As measured, unstrained CaO (Fm-3m) has a highest zone-centre phonon of 311 cm⁻¹. rock-salt CaO (space group Fm-3m) (-1.6% axial strain in the [110] direction) was studied in LDA (remark: without LO-TO splitting), where its highest Γ-point phonon frequency equals 306 cm⁻¹. Within MACE-MPA-0 (machine-learned potential), Zn7CdSe2Te6 (space group Pmm2) is found to have a volume per atom of 29.1 Å³/atom. Within TPSS, FeSi-type AlPt (+1.2% axial strain in the [111] direction) is found to have a volume per atom of 14.7 Å³/atom. V4NbC4 (vanadium niobium carbide) (space group I4/m) was studied in GFN1-xTB (tight binding), where its Hill shear modulus equals 100.7 GPa, its VRH Young's modulus equals 256.2 GPa, its C11 equals 363.8 GPa, its C12 equals 102.7 GPa, its C13 equals 94.73 GPa and its C33 equals 380.0 GPa. CeSnO4 (space group P4/mmm) (1 + 1 superlattice) was studied in PBEsol (remark: doubtful), where its reciprocal of the direction-averaged inverse hole effective mass equals 1.377 m₀. CaRhNiSi2 (space group I-4m2) (+2.4% uniaxial strain along [110]) was studied in r2SCAN, where its near-Fermi-level density of states (DOS, window half-width ≈ 0.2 eV) equals 0.559 states/eV per atom, its elastic strain energy equals 3.787 meV per atom and its axial stress under uniaxial loading (tensile positive) equals 2.872 GPa. Cs2MnF5 (cesium manganese fluoride) (space group P4/mmm) was studied in r2SCAN+rVV10, where its total magnetic moment per atom equals 0.00 μB/atom. HfMnAuRh (space group F-43m) was studied in OFR2, where its formation enthalpy equals -0.41 eV per atom. Ca2HgNP (space group P4/mmm) was studied in PET-OMAD-S (machine-learned potential) (remark: without LO-TO splitting), where its highest Γ-point phonon frequency equals 599 cm⁻¹. Within PBEsol, EuAs2O4I (space group P4/mmm) is found to have a formation enthalpy of -1.56 eV per atom. CdHgO2 (cadmium mercury oxide) (space group Pmmn) was studied in rVV10, where its average distance from Cd to its 2 nearest neighbors equals 2.377 Å. Within LDA, Ca2ZnNi2 intermetallic (space group Immm) (+1.6% biaxial strain in (100), no Poisson relaxation) is found to have a calculated band gap of 0.00 eV. Within HSE06, AlNaAsH (space group P6_3mc) (at 12 GPa) is found to have a softest optical mode frequency at q = 0 (negative if unstable) of 92.11 cm⁻¹. Within PET-MAD-S 1.6 (machine-learned potential), Hg3Cd5S8 (mercury cadmium sulfide) (space group R3m) is found to have a softest optical mode frequency at q = 0 (negative if unstable) of 13.95 cm⁻¹, an orientation-averaged phonon thermal conductivity at 300 K of 1.336 W/(m K), a lattice thermal conductivity κ_⊥ (normal to c) at 300 K of 1.552 W/(m K), a κ_L along the c axis at 300 K of 0.903 W/(m K) and an isotopically pure lattice thermal conductivity κ_pure at 300 K, averaged over x, y and z of 1.350 W/(m K). Within PET-OMat-S (machine-learned potential), IrRhSn4 intermetallic (space group P4/mmm) is found to have a formation enthalpy of -0.36 eV per atom. TaWNb2C4 (tantalum tungsten niobium carbide) (space group Pmm2) was studied in r2SCAN, where its near-Fermi-level density of states (DOS, window half-width ≈ 0.2 eV) equals 0.596 states/eV per atom.